Computed values

| crystal | space group | case | method | remark | result | experiment |
|---|---|---|---|---|---|---|
| O5 Sc2 Sr2 | P4/mmm | - | LDA (VWN) | - | computed band gap 1.96 eV | - |
| TaRuSb | F-43m | - | r2SCAN meta-GGA | - | density 11.51 g/cm³; mean distance to the nearest neighbour 2.665 Å; lattice constant a 6.154 Å; mean distance from the Sb site to its 4 nearest neighbours 2.665 Å | a = 6.135 Å (experimental value quoted from Evers et al.) |
| Pt3Pd3GeSi2 | P-62m | - | PET-OMAD-S (machine-learned potential) | - | energy of formation -0.67 eV/atom | - |
| alpha-cadmium diphosphide | - | -1% uniaxial strain parallel to [010] | DFT (PBEsol) | without LO-TO splitting | top optical phonon 460 cm-1 | unstrained CdP2 (P43212): highest zone-centre phonon 465.7 cm⁻¹ (single crystal, infrared reflectance) |
| Ga1 La1 Pt2 | R3̄m | - | BLYP+SOC | - | density of states within about 0.2 eV of the Fermi level 0.521 states/eV per atom; mean Fermi velocity 5.147 10⁵ m/s | - |
| CoGa2 | P4/mmm | -2% biaxial strain in the (110) plane | DFT (PBEsol) | - | electron-phonon coupling constant λ 0.357; electrons' mean free path at 300 K 11.91 nm | - |
| Cu1 In4 P4 Se1 | R3m | - | r2SCAN meta-GGA | - | energy of formation -0.31 eV/atom | - |
| Bi₂O₂Se (bismuth oxyselenide) | I4/mmm | - | r2SCAN meta-GGA | without LO-TO splitting | top optical phonon 434 cm-1 | - |
| Br1 Cl1 Hg2 I4 | P1 | - | DFT-LDA | - | hole mass (harmonic mean over directions) 1.304 m_e; highest zone-centre vibration of the computed cell 244.5 cm⁻¹ | - |
| Co1 Pd1 Zr4 | I422 | - | HSE06 hybrid DFT | - | volume 19.1 Å³/atom | - |
| ordered Si₀.₅Sn₀.₅ | R3̄m | - | r2SCAN meta-GGA | - | density of states within about 0.2 eV of the Fermi level 0.185 states/eV per atom; mean Fermi velocity 4.514 10⁵ m/s | - |
| Ag3 Cr1 S4 | P4̄3m | - | PBEsol+DMFT | - | largest lasting moment of a d shell in the paramagnet 1.462 μB; largest instantaneous moment of a d shell 2.284 μB; mass enhancement of the quasiparticles 2.266 | - |
| Al3 As3 Ga1 Sb1 | R3m | - | r2SCAN meta-GGA | - | mean electron mass 0.15 m_e | - |
| Bi1 In4 S4 Sb3 | P1 | - | rVV10 | - | energy of formation -0.37 eV/atom | - |
| C1 Si7 | Pm | same cell size and shape as Ge₇C | DFT (PBEsol) | - | density of states within about 0.2 eV of the Fermi level 0.076 states/eV per atom | - |
| Ba1 Ge2 I6 | R3̄m | - | rVV10 | - | lowest optical phonon at the zone centre (negative if imaginary) 14.60 cm⁻¹ | - |
| O8 Pd1 Sr1 V2 | P3̄ | - | PET-MAD-S 1.6 (machine-learned potential) | - | volume 13.5 Å³/atom | - |
| Ca6 O8 Pt1 | Fm3̄m | - | HSE06 hybrid DFT | - | computed band gap 3.59 eV | - |
| Be2Cd2SeTe3 | Amm2 | - | GLLB-SC | - | mean electron mass 0.17 m_e | - |
| CdTlP3O6 | R3 | - | r2SCAN meta-GGA | - | mean electron mass 0.91 m_e | - |
| MgScAu2Si2 | P-6m2 | - | r2SCAN meta-GGA | - | volume 17.5 Å³/atom | - |
| BaPtZn | P63/mmc | +2% uniaxial strain along [11-20], other dimensions held | PET-OMat-S (machine-learned potential) | - | lowest optical phonon at the zone centre (negative if imaginary) 42.71 cm⁻¹ | - |
| Hg1 Se1 Te2 Zn2 | Imm2 | +1% uniaxial strain parallel to [010] | PET-MAD-S 1.6+D3(BJ) (machine-learned potential) | - | lowest optical phonon at the zone centre (negative if imaginary) 23.65 cm⁻¹ | - |
| Bi3 Cs2 Rb1 S1 Se3 Te2 | P1 | - | r2SCAN meta-GGA | - | volume 35.5 Å³/atom | - |
| As1 K4 Na2 Sb1 | P6̄m2 | - | SevenNet-l3i5 (machine-learned potential) | - | elastic constant C44 7.88 GPa; Poisson's ratio (Hill average) 0.277; longitudinal speed of sound in a polycrystal 3.291 km/s; transverse speed of sound in a polycrystal 1.828 km/s; elastic Debye temperature 183.8 K | - |
| In2 Mg3 O6 | R3m | - | DFT (PBEsol) | without LO-TO splitting | top optical phonon 677 cm-1 | - |
| ordered Ba₀.₂₅Sr₀.₇₅O | Pm3̄m | biaxially strained by +2% in the (001) plane, cell otherwise fixed | LDA+SOC | - | computed band gap 2.06 eV | - |
| As1 Mg1 Mn2 N1 | Cmcm | - | r2SCAN meta-GGA | doubtful: a missing or small moment may come from starting with too little spin, or none; without LO-TO splitting | top optical phonon 866 cm-1 | - |
| Ca2 H1 N2 | C2/c | - | DFT (PBEsol) | - | elastic Debye temperature 477.1 K | - |
| Ge6 S1 Se2 Te3 | C2 | - | r2SCAN meta-GGA | doubtful | mean electron mass 0.18 m_e | - |
| InGa4Sb5 | R3m | - | DFT-LDA | - | computed band gap 0.00 eV | - |
| Ba1 Mo2 O6 Pb1 | Fm3̄m | - | r²SCAN+rVV10 | - | volume 12.9 Å³/atom | - |